| compound | space group | case | experiment | functional | remark | result |
|---|---|---|---|---|---|---|
| AlBN$_{2}$ | P$\bar{3}$m1, No. 164 | - | - | rev-vdW-DF2 | - | calculated energy gap 2.0 eV |
| GeSiO4 | P2 | - | - | DFT (PBEsol) | doubtful | m$_{h}$* (harmonic average over directions) 4.682 m_0 |
| Al$_{2}$O$_{6}$TiY | P$\bar{3}$m1, No. 164 | - | - | PW91 | - | electron spin polarization in an energy window around E$_{F}$ 100 %; highest spin moment of any atom 0.837 μ_B |
| rock-salt YSe | Fm-3m | - | volume = 23.19 Å³/atom (diffraction) | vdW-DF2 | - | volume per atom 26 Å^3/atom |
| ordered Cd$_{0.5}$Mg$_{0.5}$S$_{0.5}$Se$_{0.5}$ | P3m1, No. 156 | - | - | SevenNet-l3i5 (machine-learned potential) | - | volume per atom 27 Å^3/atom |
| F$_{6}$PbSi | R$\bar{3}$, No. 148 | +1% biaxial strain in the (10-10) plane, other dimensions held | - | DFT-LDA | - | mean distance to the closest neighbouring atom 1.781 Å; shortest bond length from Pb to its first coordination sphere 2.460 Å; longest Pb bond length in the first coordination shell 2.467 Å |
| Cl$_{6}$PbSi | P312, No. 149 | +1.5% shear strain between [11-20] and [0001] | - | r2SCAN meta-GGA | - | CBM effective mass 1.32 m_0 |
| Si4Ge3C | P-43m | -0.5% uniaxial strain along [111] | - | GFN1-xTB (tight binding) | - | N(E$_{F}$) 0.104 states/eV per atom; ΔE vs. the undeformed cell 0.231 meV per atom; σ (uniaxial, tension positive) -0.735 GPa |